crystal, space group, system, experimental value, theory, result
NiAs-type nickel antimonide, -, -, volume = 17.28 Å³/atom (diffraction), PBEsol, average volume per atom 17 Å3/atom
Sr₄Sb₂O, I4mm, "(001) biaxial strain, ε = +2.4%", -, r2SCAN+D3(BJ)-ATM, calculated bandgap 1.3 eV
ZrTiN₂, Pmmn, -, -, v2-sregTM, density of states within about 0.2 eV of the Fermi energy 0.388 states/eV per atom
ScBi₂SbS₆, P1, -1.2% uniaxial deformation along [001], -, DD-RSH-CAM, calculated min. direct gap 2.528 eV
MgSe₂, R3̄m, "(0001) biaxial strain, ε = +2.4%", -, r2SCAN, lowest zone-center optical phonon frequency (negative if imaginary) 86.68 cm⁻¹
MgCdSeTe, R3m, -, -, r2SCANh, calculated min. direct gap 2.004 eV
Mo3AlGa2Sb3, Fmm2, -, -, PBEsol, longitudinal wave speed c_L in a polycrystal 5.928 km/s; polycrystalline transverse sound velocity 3.659 km/s; Θ_D (elastic) 468.2 K
wurtzite magnesium sulphide, P6₃mc, -, MgS (Fm-3m): volume = 17.61 Å³/atom (diffraction), r2SCAN, average volume per atom 23 Å3/atom